First-principles data

CaZr4N5 in I4/m | HSE06 | calculated band gap 0.00 eV
PdAuSn6 in R-3 | PBEsol | density of states within about 0.2 eV of the Fermi level 0.429 states/eV per atom
HfPt2S6 in P-31m | LAK (remark: doubtful: it includes the strain energy of another functional's geometry) | formation energy -0.86 eV/atom
Al4SnSiTe2 in I-4, biaxially strained by -1% in the (001) plane | SOGGA11-X | calculated band gap 3.04 eV
Ni2GeSi in P4/nmm | PBEsol | formation energy -0.40 eV/atom
SiH2Br2 in C2/c, under 2 GPa | r2SCAN+D3(BJ) | calculated band gap 5.15 eV
Au6Si in P4/mmm | HSE06 | formation energy 0.01 eV/atom
MoCo2Pt in I4/mmm, at 2.5 GPa | PBEsol | volume 12.5 Å³/atom
6H-SiC in P63mc | PBEsol | onset of strong absorption (10 per μm) 4.461 eV | reflectance at 589 nm 22.95 % | refractive index at 589 nm 2.839 | extinction coefficient at 589 nm 0.000 | refractive index at 193 nm 3.845 | extinction coefficient at 193 nm 1.971 [experiment: refractive index = 2.67 (α, 6H)]
CH8N4O4S in P-1 | HSE06+D3(BJ) (remark: doubtful) | hole mass (harmonic mean over directions) 4.466 m_e
Ta4NbMo5 in P4/mmm | vdW-DF-C09 | density of states within about 0.2 eV of the Fermi level 0.652 states/eV per atom
trigonal BaSi2 in P-3m1 | WC | formation energy -0.50 eV/atom [experiment: BaSi2 (Pnma): formation enthalpy = -140 kJ/mol (powder, Knudsen effusion vapour pressures)]
NaNbS2 in P-6m2 | vdW-DF-C09 | bulk modulus 85 GPa
Hf2VMoN2 in Amm2 | r²SCAN | density 11.06 g/cm³ | mean distance to the nearest neighbour 2.064 Å | lattice constant a 3.096 Å | lattice constant b 7.599 Å | lattice constant c 6.790 Å | mean distance from the V site to its 3 nearest neighbours 1.983 Å
Cu2Cr3TaS8 in R-3m | PBEsol+DMFT (remark: not the ground state) | largest lasting moment of a d shell in the paramagnet 3.090 μB | largest instantaneous moment of a d shell 3.324 μB
orthorhombic URe2, ε_biax = +3% in the (001) plane, all other strains zero | r²SCAN | density of states within about 0.4 eV of the Fermi level 1.586 states/eV per atom | energy relative to the unstrained cell 50.59 meV/atom | mean in-plane stress, positive in tension 13.96 GPa
Mo4CoGaS8 in F-43m | BEEF-vdW | magnetic moment 0.14 μB/atom
MnP-type NiGe, ε_[001] = -0.5%, uniaxial | PBEsol | density of states within about 0.2 eV of the Fermi level 0.270 states/eV per atom | energy relative to the unstrained cell 0.160 meV/atom | uniaxial stress, positive in tension -0.685 GPa
NiPdAuZn3 in I4/mmm, +1.5% biaxial strain in the (110) plane | r2SCAN+rVV10 | density of states within about 0.4 eV of the Fermi level 0.298 states/eV per atom | energy relative to the unstrained cell 3.717 meV/atom | mean in-plane stress, positive in tension 3.212 GPa
Ge3Si6C in Imm2 | r²SCAN | volume 18.7 Å³/atom
CaLa2Ag6 in P6/mmm, ε_[11-20] = -2.4%, uniaxial | PET-OMat-S (machine-learned potential) | volume 24.8 Å³/atom
ScBiO4 in Cmmm, +1% biaxial strain in the (010) plane, other dimensions held | LDA | energy relative to the unstrained cell 3.843 meV/atom | mean in-plane stress, positive in tension 4.789 GPa
Ti2PtSe6 in C2/m, under 6 GPa | rVV10 | density of states within about 0.2 eV of the Fermi level 0.259 states/eV per atom
Au2CuPO4 in P1 | r²SCAN | calculated band gap 0.20 eV
Nb8Re in I4/mmm | MACE-MPA-0 (machine-learned potential) | elastic constant C44 8.52 GPa | Poisson's ratio (Hill average) 0.431 | longitudinal speed of sound in a polycrystal 4.977 km/s | transverse speed of sound in a polycrystal 1.736 km/s | elastic Debye temperature 225.3 K
Ag8Cu in C2/m, biaxially strained by +4.5% in the (100) plane | r²SCAN (remark: doubtful: two programs disagree under PBEsol) | lattice constant a 9.531 Å | shortest distance from Cu to its first shell of neighbours 2.661 Å | longest distance from Cu to its first shell of neighbours 3.094 Å
Hf5Mn4Co in P4/mmm | MACE-MPA-0 (machine-learned potential) | shear modulus (Hill average) 78.31 GPa | Young's modulus (Hill average) 196.3 GPa | elastic constant C11 254.0 GPa | elastic constant C12 78.40 GPa | elastic constant C13 73.71 GPa | elastic constant C33 236.3 GPa
h-BN, biaxially strained by -3% in the (0001) plane | LDA | electron effective mass 0.48 m_e
BaLa2Se3 in P-3m1 | OFR2 (remark: doubtful: the cell isn't fully relaxed) | volume 29.6 Å³/atom
CAuClSe in Cmcm, biaxially strained by -0.5% in the (010) plane | HSE06+D3 | calculated band gap 2.97 eV
Na2HgSnSe4 in I-42m | SevenNet-l3i5 (machine-learned potential) (remark: without LO-TO splitting) | highest zone-center phonon 228 cm-1
PdIn in C2/m | MS2 (remark: doubtful: it includes the strain energy of another functional's geometry) | energy relative to the CsCl type structure 25.45 meV/atom